DFT results

PBEsol predicts that O3 Pb1 Sb1 in #221 has an electronic DOS in a window of about ±0.2 eV centered on the Fermi energy of 0.155 states/eV per atom.

PBEsol predicts that NiIn4 in I4/mmm has an electronic DOS in a window of about ±0.2 eV centered on the Fermi energy of 0.449 states/eV per atom.

PBE predicts that Pt in #225 has an electronic DOS in a window of about ±0.2 eV centered on the Fermi energy of 1.863 states/eV per atom and a ⟨vF⟩ of 4.058 10⁵ m/s.

PBE gives Co3 Cu1 Ta1 W1 in #160 ((0001)-plane biaxial strain: +1%, cell clamped out of plane) an electronic DOS in a window of about ±0.2 eV centered on the Fermi energy of 1.298 states/eV per atom, an E_strained − E_unstrained of 4.675 meV per atom and an average in-plane normal stress (+ tensile, − compressive) of 5.807 GPa.

As measured, unstrained B6 La1 (Pm-3m) has a Young's modulus of 400 GPa, a C11 of 453.3 GPa (single crystal, 300 K, sound velocity), a C12 of 18.2 GPa (single crystal, 300 K, sound velocity) and a C44 of 84 GPa (single crystal, 200 K, ultrasonic). r²SCAN gives B6 La1 in #221 (constrained to the YB6 lattice) an electronic DOS in a window of about ±0.2 eV centered on the Fermi energy of 0.115 states/eV per atom, a Hill-averaged shear modulus GH of 153.3 GPa, a Hill Young's modulus EH of 370.9 GPa, an elastic stiffness constant C11 of 556.1 GPa, an elastic stiffness constant C12 of 40.92 GPa and an elastic stiffness constant C44 of 106.9 GPa.

rev-vdW-DF2 gives I1 Mo1 Sb1 in #187 (constrained to the MoAsI lattice) an electronic DOS in a window of about ±0.2 eV centered on the Fermi energy of 0.870 states/eV per atom.

PBE predicts that Ge1 Hf1 Si1 Ta1 in #47 has an electronic DOS in a window of about ±0.2 eV centered on the Fermi energy of 0.416 states/eV per atom.

r²SCAN gives Ir2 Ni1 in #164 (constrained to the Co2Ni lattice) an electronic DOS in a window of about ±0.2 eV centered on the Fermi energy of 0.900 states/eV per atom and a ⟨vF⟩ of 5.376 10⁵ m/s.

r²SCAN gives Ga2 La1 in #191 (-0.75% isotropic strain within the (0001) plane) an electronic DOS in a window of about ±0.2 eV centered on the Fermi energy of 0.467 states/eV per atom, a ⟨vF⟩ of 5.216 10⁵ m/s, an E_strained − E_unstrained of 1.675 meV per atom and an average in-plane normal stress (+ tensile, − compressive) of -1.449 GPa.

Experiment gives Mn2 Si2 Y1 (I4/mmm) an ordered moment of 2.4 μB (for Mn, 80 K, neutron powder diffraction). LAK predicts that Mn2 Si2 Y1 in #139 has an electronic DOS in a window of about ±0.2 eV centered on the Fermi energy of 0.501 states/eV per atom, a spin polarization near EF of -36.78 % and a max. atomic spin moment ms of 2.444 μ_B.

LDA gives Cu5 Ni1 Sn2 in #25 (-0.8% uniaxial deformation along [010]) an electronic DOS in a window of about ±0.2 eV centered on the Fermi energy of 0.341 states/eV per atom.

PBE gives N2 V1 W1 in #166 (at 10 GPa) (remark: doubtful) an electronic DOS in a window of about ±0.2 eV centered on the Fermi energy of 0.747 states/eV per atom and a ⟨vF⟩ of 3.749 10⁵ m/s.

PW91 gives Hf2TaC3 in P-3m1 an electronic DOS in a window of about ±0.2 eV centered on the Fermi energy of 0.232 states/eV per atom.

r²SCAN predicts that W2Ta in P-3m1 has an electronic DOS in a window of about ±0.2 eV centered on the Fermi energy of 0.430 states/eV per atom and a ⟨vF⟩ of 7.301 10⁵ m/s.

SCAN gives NbVW2 in P2/m (-2.4% uniaxial strain along [010]) an electronic DOS in a window of about ±0.2 eV centered on the Fermi energy of 0.747 states/eV per atom and a ⟨vF⟩ of 5.218 10⁵ m/s.

r²SCAN predicts that Mo1 Ni1 W1 in #156 has an electronic DOS in a window of about ±0.2 eV centered on the Fermi energy of 1.052 states/eV per atom and a ⟨vF⟩ of 3.486 10⁵ m/s.

PBEsol gives Al1 Ni1 O6 Y2 in #148 (+1% isotropic strain within the (0001) plane) an electronic DOS in a window of about ±0.2 eV centered on the Fermi energy of 0.342 states/eV per atom, a spin polarization near EF of 100 %, a max. atomic spin moment ms of 0.746 μ_B, an E_strained − E_unstrained of 2.448 meV per atom and an average in-plane normal stress (+ tensile, − compressive) of 4.085 GPa.

PBEsol predicts that Al1 Co1 in #198 ((111)-plane biaxial strain: +4.5%, cell clamped out of plane) has an electronic DOS in a window of about ±0.2 eV centered on the Fermi energy of 0.942 states/eV per atom and an average in-plane normal stress (+ tensile, − compressive) of 14.56 GPa.

r²SCAN predicts that Ca1 Sn1 in #63 has an electronic DOS in a window of about ±0.2 eV centered on the Fermi energy of 0.413 states/eV per atom and a ⟨vF⟩ of 4.622 10⁵ m/s.

r²SCAN gives As1 Mo1 in #194 an electronic DOS in a window of about ±0.2 eV centered on the Fermi energy of 0.461 states/eV per atom.

revTPSS gives δ-HfN an electronic DOS in a window of about ±0.2 eV centered on the Fermi energy of 0.302 states/eV per atom and a ⟨vF⟩ of 10.98 10⁵ m/s.

rev-vdW-DF2 gives Cu1 Fe1 O1 Te1 in #129 an electronic DOS in a window of about ±0.2 eV centered on the Fermi energy of 0.901 states/eV per atom, a spin polarization near EF of -59.48 % and a max. atomic spin moment ms of 3.076 μ_B.

PBEsol gives Fe2 Ga1 N3 in #44 (+1.2% isotropic strain within the (100) plane) an electronic DOS in a window of about ±0.2 eV centered on the Fermi energy of 0.612 states/eV per atom, an E_strained − E_unstrained of 3.275 meV per atom and an average in-plane normal stress (+ tensile, − compressive) of 4.199 GPa.

PBEsol gives PtNi3 in Pmmm an electronic DOS in a window of about ±0.2 eV centered on the Fermi energy of 1.554 states/eV per atom, a spin polarization near EF of -71.35 % and a max. atomic spin moment ms of 0.734 μ_B.

LDA predicts that Re1 S2 Se2 W1 in #156 has an electronic DOS in a window of about ±0.2 eV centered on the Fermi energy of 0.482 states/eV per atom.

revPBE gives Ag1 Cl6 K1 W1 in #216 an electronic DOS in a window of about ±0.2 eV centered on the Fermi energy of 0.843 states/eV per atom.

PBE predicts that Fe1 Mn1 in #221 has an electronic DOS in a window of about ±0.2 eV centered on the Fermi energy of 1.188 states/eV per atom, a ⟨vF⟩ of 2.969 10⁵ m/s, a spin polarization near EF of 50.56 % and a max. atomic spin moment ms of 1.642 μ_B.

WC predicts that Hf1 N4 Nb2 Zr1 in #25 (+2% isotropic strain within the (001) plane) has an electronic DOS in a window of about ±0.2 eV centered on the Fermi energy of 0.436 states/eV per atom.

PBEsol gives alpha-Ti in P63/mmc an electronic DOS in a window of about ±0.2 eV centered on the Fermi energy of 1.070 states/eV per atom.

PBE predicts that WC-type MoN in P-6m2 (+3% biaxial strain in the (0001) plane) has an electronic DOS in a window of about ±0.2 eV centered on the Fermi energy of 0.594 states/eV per atom, a ⟨vF⟩ of 5.734 10⁵ m/s, an E_strained − E_unstrained of 33.78 meV per atom and an average in-plane normal stress (+ tensile, − compressive) of 16.87 GPa.

PBE gives Hf2 Si4 Ti1 V1 in #47 an electronic DOS in a window of about ±0.2 eV centered on the Fermi energy of 0.588 states/eV per atom.

PBE predicts that C1 Ge3 in #156 has an electronic DOS in a window of about ±0.2 eV centered on the Fermi energy of 0.142 states/eV per atom.